r2SCAN+D4 run on MoO3·H2O (space group P2_1) finished: enthalpy of formation = -1.7 eV atom⁻¹; vs observed: H2MoO4 (white, P-1): formation enthalpy -256.9 kcal/mol (298 K)
GGA-PBEsol run on MoTa (space group P4/nmm) finished: ρel-ph (T = 300 K, lowest-resistivity direction) = 5.66 uOhm cm, ρ_max/ρ_min over crystal directions = 1.71, resistivity of a square wire of width 8 nm at 300 K = 13.8 uOhm cm
r2SCAN+rVV10 run on C2MgN2S2 (space group C2/m) finished: lowest optical phonon frequency ω_opt(Γ) = 125 cm^-1, wavenumber of the highest vibrational mode at the Brillouin zone center with TO–LO splitting = 2235 cm^-1
r2SCAN, for the best-conducting or the mean polarisation run on CaPd2Si2 (space group I4/mmm) finished: Epl of the lowest plasmon mode (best-conducting or average polarization) = 14.47 eV
Boltzmann transport with scattering in proportion to the density of states (r2SCAN's bands fitted to HSE06's, with spin-orbit coupling) run on Li4Sb2Sr (space group P6_3/mmc), temperature: 600, bands: hse06, doping: 20 finished: thermoelectric power for 10²⁰ electrons/cm³ at 600 K assuming a relaxation time inversely proportional to the density of states = -221 μV/K, thermopower at p = 10²⁰ cm⁻³ and T = 600 K with a scattering rate proportional to the density of states = 60 μV/K
r²SCAN run on MoPZr (space group P-62m) finished: enthalpy of formation = -1.1 eV atom⁻¹
r²SCAN run on PtSe (space group P42/mmc) (remark: without LO-TO splitting) finished: maximum zone-center phonon frequency (no LO-TO splitting) = 286 cm^-1
r²SCAN run on B3Li (space group I-4m2) finished: average volume per atom = 8 A^3/atom
r2SCAN+rVV10 run on Cu6O12Sr5Th (space group P4/mmm) finished: highest magnetic moment on any atom = 0.50 Bohr magnetons, saturation magnetization = 0.00 T, lowest energy among non-FM spin configurations, referenced to FM = -63 meV per magnetic atom
r2SCAN+rVV10 run on Br6CsPb2Rb (space group Pm) finished: calculated energy band gap = 2.3 eV
r2SCAN+rVV10 run on B2F7Rb (space group Imm2) finished: lowest optical phonon frequency ω_opt(Γ) = -36 cm^-1, wavenumber of the highest vibrational mode at the Brillouin zone center with TO–LO splitting = 1302 cm^-1
r²SCAN run on ZrSi2-type HfSi2 finished: solar-weighted absorptance of a planar surface = 46 %, Q_LSP (−ε′/ε″) at 800 nm = 0.00, reflectivity at 800 nm = 52 %, visible light transmittance of a film 10 nm thick = 18 %
DFT-LDA run on Ga2LiPt (space group Fm-3m), compare: mixture finished: V_LDA = 13.67 A^3/atom, LDA formation energy = -0.664 eV atom⁻¹; vs observed: volume 13.87 Å³/atom (diffraction)
r2SCAN+rVV10 run on H4NaPd (space group Cmmm) finished: density = 3.72 g/cc, formation energy ΔEcp relative to the most competing phases = 184 meV per atom, crystal binding energy relative to isolated atoms = 2.55 eV atom⁻¹, DOS(EF) = 0.08 per eV per atom
r2SCAN+rVV10 run on GePtS (space group Pca2_1) finished: electron effective mass for density of states calculations = 0.68 m0, electron effective mass in the lightest direction = 0.22 m0, electron effective mass in the heaviest direction = 0.38 m0, energy separation to the next conduction band at the CBM = 0.66 eV, DOS effective mass md* for holes = 1.21 m0, hole effective mass in the lightest direction = 0.31 m0
a learned potential, Reuss's bound at 300 K, on a structure that the potential relaxed and DFT didn't run on B2Ir5Mg2Si (space group P4/mbm) finished: MLFF Reuss bound on the bulk modulus at T = 300 K = 246.7 GPa
DFT-LDA run on As2Th (space group P4/nmm) finished: density = 9.24 g/cc, DOS(EF) = 0.34 per eV per atom
GGA-PBEsol run on Au2Cs3Pt (space group P6_3/mmc) finished: enthalpy of formation = -0.2 eV atom⁻¹
r²SCAN run on BiFeS (space group P2_1/c) finished: highest magnetic moment on any atom = 2.68 Bohr magnetons, saturation magnetization = 0.00 T, magnitude of the spin polarization at the Fermi level = 0.0 %, lowest energy among non-FM spin configurations, referenced to FM = -48 meV per magnetic atom
r2SCAN with independent particles and G0W0's gap, at 230 nm run on claudetite II (As2O3) finished: birefringence Δn at 230 nm for a photon energy below the direct gap = 0.105, sub-direct-gap refractive index n(230 nm) = 2.14
an independent-particle absorption spectrum (r2SCAN+rVV10, shifted to HSE06's gap) run on NaPa3O8 (space group C2/m), gap: HSE06, wavelength: 589, thickness: 500 finished: calculated absorption onset offset E_onset − Eg = 0.14 eV, spread in the absorption edge across light polarizations = 0.09 eV, absorption coefficient at 589 nm = 0.00 per μm, photovoltaic efficiency limit for an absorber thickness of 500 nm = 0.0 %, 589 nm refractive index = 2.24, birefringence Δn at 589 nm = 0.079
a learned potential, quasi-harmonic to first order, on a structure that the potential relaxed and DFT didn't run on B4HoSc (space group Pmmm) finished: linear thermal expansion coefficient αc at 300 K calculated with a machine learning interatomic potential = 7.2 ×10⁻⁶ K⁻¹
r2SCAN+rVV10 run on Cu2NaS2 (space group P-3m1) finished: average volume per atom = 17 A^3/atom
r²SCAN run on NaO5PTi (space group Cc) finished: average volume per atom = 11 A^3/atom